Computed values

* InSO₃H in P1̄, triclinic: DD-r²SCANH computed bandgap 4.18 eV
* C₁₀H₁₈Br₂N₄S₂Sn in P1̄, triclinic, under 3 GPa: r²SCAN+D3(BJ) maximum distance from C to its first-shell neighbors 1.347 Å, relative volume change -14.55 %
* Pb₂Hg₃Se₂Te₃ in C2/m, monoclinic: PET-OMat-S (machine-learned potential) V/N 30.7 Å3/atom
* GaSnBi in I4mm, tetragonal, ε_biax = +1% in the (100) plane, all other strains zero: r2SCAN meta-GGA mean nearest-neighbor separation 3.067 Å, min. Bi–1NN distance 3.154 Å, maximum distance from Bi to its first-shell neighbors 3.644 Å
* Ba₂GaNbO₆ in P4/mmm, tetragonal, -2.4% strain applied along the [100] axis: HSE06 hybrid DFT (remark: without LO-TO splitting) highest Γ-point phonon frequency 694 1/cm
* V₆Cu₃Ag in Amm2, orthorhombic: SevenNet-0 (machine-learned potential) (remark: doubtful: it relaxed to a cell whose proportions differ from the given one's by over 8%) V/N 13.6 Å3/atom
* Ta₄SnC₂S in P6̄m2, hexagonal: PET-MAD-S 1.6 (machine-learned potential) Hill shear modulus 74.24 GPa, E_Hill 194.6 GPa, C11 253.7 GPa, C12 94.90 GPa, C13 148.5 GPa, C33 266.2 GPa
* AsOF in Cc, monoclinic: HSE06+D3 V/N 17.4 Å3/atom
* RbVBr₆ in F4̄3m, cubic: DFT (PBEsol) ΔE_f -1.08 eV/atom
* KLiPb₂S₃ in Cm, monoclinic: HSE12s+SOC electron band mass 0.51 m₀
* D88 Mn₅Ge₃, -2.4% isotropic strain within the (0001) plane: DFT (PBEsol) unit-cell edge length a 6.854 Å, unit-cell edge length c 4.928 Å, crystal density 8.158 g/cm3, mean nearest-neighbor separation 2.387 Å, min. Mn–1NN distance 2.370 Å, maximum distance from Mn to its first-shell neighbors 2.967 Å; vs measured: unstrained Mn5Ge3 (P63/mcm): a = 7.197, c = 5.033 Å (295 K, powder XRD)
* Mn₂Ga₅ in P4/mbm, tetragonal, under 12 GPa: revTPSS magnetic moment 0.55 Bohr magnetons per atom; vs measured: Mn2Ga5 (P4/mbm) at ambient pressure: saturation moment per atom 0.3871 μB (magnetisation measurement)
* Hf₃Zr₂O₁₀ in R3̄m, rhombohedral: DFT (PBEsol) reciprocal of the direction-averaged inverse hole effective mass 0.706 m₀
* LiAg₂TaSe₄ in I4̄, tetragonal, -1.5% strain applied along the [100] axis: r2SCAN meta-GGA (remark: doubtful) reciprocal of the direction-averaged inverse hole effective mass 0.884 m₀
* C₆H₈N₁₀O₁₀ in P1̄, triclinic, +0.5% isotropic strain within the (001) plane: rVV10 average in-plane normal stress (+ tensile, − compressive) 0.071 GPa
* W2Pt4Ni3 in C2/m, -1.2% uniaxial strain along [100]: HSE06 hybrid DFT average DOS within approximately ±0.2 eV of the Fermi level 0.347 states/eV per atom